Ti₅Co₄Pt intermetallic (space group #123)
functional: SevenNet-0 (machine-learned potential)
minimum optical phonon frequency ω_min at the Γ point (imaginary modes negative): -40.29 cm⁻¹

triclinic CaGe₂O₅, +1% biaxial strain in the (010) plane
functional: HSE06 hybrid DFT
mean atomic volume: 11.6 Å3/atom
lab value: unstrained CaGe2O5 (P-1): volume = 11.35 Å³/atom (diffraction)

Gd4GeAsSe2 (space group P2/m)
functional: DFT (PBEsol)
mean bond length between the Gd site and its 6 nearest neighbours: 2.903 Å

TaTcIrIn intermetallic (space group #131)
functional: DFT (PBEsol)
mean atomic volume: 16.0 Å3/atom

PdNi₄Cu₄In₃ intermetallic (space group #156)
functional: BLYP
density of states within about 0.4 eV of the Fermi energy: 0.516 states/eV per atom

MnAgGa₂ intermetallic (space group #123)
functional: MS-B86bl
density of states within about 0.2 eV of the Fermi energy: 0.361 states/eV per atom
⟨vF⟩: 4.901 10⁵ m/s
spin polarization ratio near the Fermi energy: 22.48 %
largest on-site spin moment: 2.399 Bohr magnetons

Rh₈Co intermetallic (space group #139)
functional: DFT (PBEsol)
remark: doubtful: the run may have ended in a false, metastable or unconverged electronic or spin state
a-axis length: 7.956 Å
lattice constant c: 3.748 Å
density: 12.35 g/cm3
average nearest-neighbor distance: 2.626 Å
smallest first-neighbour distance of cobalt: 2.632 Å
maximum first-shell Co–neighbour separation r_max: 2.635 Å

Sr2Co2CuO5 (space group Amm2)
functional: optPBE-vdW
total magnetic moment per atom: 0.36 μ_B/atom

RbNa2Cu3P2 (space group R-3m)
functional: PBEsol+D3
directionally averaged hole effective mass (harmonic mean): 0.186 m₀

La₂YNi₉ intermetallic (space group #166)
functional: PET-OMat-S (machine-learned potential)
minimum optical phonon frequency ω_min at the Γ point (imaginary modes negative): 73.79 cm⁻¹

ZnLi₇ intermetallic (space group #225)
functional: DFT (PBEsol)
remark: without LO-TO splitting
maximum zone-center phonon frequency (no LO-TO splitting): 399 cm⁻¹

Pd₃Pt₂Ni₃ intermetallic (space group #160), spins ferromagnetic
functional: rMS-RPBEl
total magnetic moment per atom: 0.51 μ_B/atom

Sc2C (space group P-3m1), at 8 GPa
functional: HSE06 hybrid DFT
mean atomic volume: 16.5 Å3/atom

Cr₅Ni intermetallic (space group #65)
functional: MEAM (force field)
Hill shear modulus: 117.0 GPa
VRH Young's modulus: 291.7 GPa
Voigt-Reuss-Hill Poisson ratio ν_VRH: 0.247
vL (polycrystal): 6.805 km/s
transverse sound velocity vt of the polycrystalline aggregate: 3.947 km/s
elastic-constant Debye temperature TD: 573.7 K

barium gold copper arsenide Ba₂AuCuAs₂ (space group #187)
functional: vdW-DF3-opt2
density of states within about 0.2 eV of the Fermi energy: 0.115 states/eV per atom

FI₃Si (space group #62), at 4.5 GPa
functional: rVV10
remark: doubtful
CBM effective mass: 0.64 m₀

Co₁₃Ir₃ intermetallic (space group #123)
functional: DFT (PBEsol)
remark: doubtful: it relaxed to a cell whose proportions differ from the given one's by over 8%
density of states within about 0.4 eV of the Fermi energy: 1.436 states/eV per atom
spin polarization ratio near the Fermi energy: -62.66 %
largest on-site spin moment: 1.881 Bohr magnetons

chalcopyrite AgAlSe₂ (space group #122), +1% uniaxial strain along [001]
functional: HSE03
optical absorption threshold at 10 per micron: 3.574 eV
R at 589 nm: 20.61 %
n(589 nm): 2.663
optical extinction coefficient at a wavelength of 589 nm: 0.012
n(193 nm): 2.375
optical extinction coefficient at a wavelength of 193 nm: 1.470
lab value: unstrained AgAlSe2 (chalcopyrite, I-42d): refractive index = 2.47

PtPdHgIn intermetallic (space group #47), at 16 GPa
functional: r2SCAN meta-GGA
density of states within about 0.2 eV of the Fermi energy: 0.389 states/eV per atom

lutetium titanium carbide LuTi₃C₃ (space group #9)
functional: r2SCAN+SOC
density of states within about 0.4 eV of the Fermi energy: 0.557 states/eV per atom

Cd₃PbS₃Se (space group #123)
functional: PET-OMat-S (machine-learned potential)
E_form: -0.45 eV atom⁻¹

Pb₄SSe₂Te (space group #10)
functional: r2SCAN meta-GGA
E_form: -0.61 eV atom⁻¹

FeCo₄Pt intermetallic (space group #191)
functional: rVV10
E_form: 0.00 eV atom⁻¹

MgHg2S3 (space group Cc), -2.4% uniaxial strain along [010]
functional: r2SCAN meta-GGA
mean atomic volume: 24.7 Å3/atom